Simulation summary

* B2NAs (P-6m2): DFT (LDA) (remark: doubtful: the cell is unstable against strain in DFT) elastic tensor component C44 13.84 GPa, polycrystalline Poisson's ratio ν (Hill average) 0.411
* Ta2B (P-3m1): DFT-PBEsol elastic tensor component C44 12.80 GPa, ħω_p (directional average) 5.010 eV, basal-plane Drude plasma energy ħω_p 5.355 eV, intraband plasma energy for polarisation parallel to the c axis 4.238 eV, direction-averaged resistivity scaling figure of merit (ρ_0λ) 8.787 10⁻¹⁶ Ω m², in-plane ρλ product 7.799 10⁻¹⁶ Ω m²
* MnFeNi₄Pd₂ (P4̄m2): PET-OMat-S (machine-learned potential) elastic tensor component C44 104.8 GPa
* beta′-ZnAg (Pm-3m): DFT-PBEsol elastic tensor component C44 67.39 GPa, polycrystalline Poisson's ratio ν (Hill average) 0.388; vs expt.: C44 = 54.8 GPa (ultrasonic pulse-echo data of Matsuo 1980)